First-principles data

| compound | space group | case | theory | remark | result | observed |
|---|---|---|---|---|---|---|
| trigonal Ga3PAsSb | #156 | (11-20) surface plane, 6.1 Å thin film | GGA-PBEsol | - | CBM depth below vacuum 4.85 eV | - |
| rhombohedral La2NP | #166 | Ca_La defect, 1-in-14 replacement | WC | - | ΔE_sub 1.21 eV | - |
| ferroelectric sodium nitrite | - | (010) surface plane, 13.5 Å thin film | HSE06@PBE | - | calculated minimum vertical band gap 3.915 eV | bulk NaNO2 (Imm2): optical gap = 3.14 eV (293 K) |
| monoclinic TiHf4Se10 | #12 | - | PET-MAD-S 1.6+D3(BJ) (machine-learned potential) | - | K0 37 GPa | - |
| orthorhombic In2AlSc3Y2N8 | #25 | - | GGA-PBE | - | hole effective mass mh* harmonically averaged over directions 0.469 m₀; maximum phonon frequency at Γ (simulation cell) 638.7 cm-1 | - |
| ZnCdCu2F8 | I422 | - | LDA+U | - | maximum local spin moment 0.771 μ_B | - |
| wurtzite GaP | P63mc | (10-10) surface, 10.0 Å film | GGA-PBEsol | - | calculated bandgap 1.34 eV | GaP (P63mc): band gap = 2.19 eV (nanostructure, film, 10 K, photoluminescence excitation) |
| cubic SnPd2Li | #225 | - | GGA-PBEsol | - | formation energy -0.66 eV atom⁻¹ | - |
| KNaSe | Pnma | - | WC | - | calculated minimum vertical band gap 1.938 eV | - |
| cubic ZrHf3N4 | #221 | - | GGA-PBE | - | N(E) within ~0.4 eV of EF 0.308 states/eV per atom | - |
| tetragonal hafnium zirconate (HfZrO4) | #119 | - | HSE06@PBE | - | calculated minimum vertical band gap 6.242 eV | - |
| tetragonal tin antimonide (SnSb) | #123 | (100) surface plane, 15.5 Å thin film | DFT-LDA | doubtful: it includes the strain energy of another functional's geometry | γ_surf 0.50 J m-2 | - |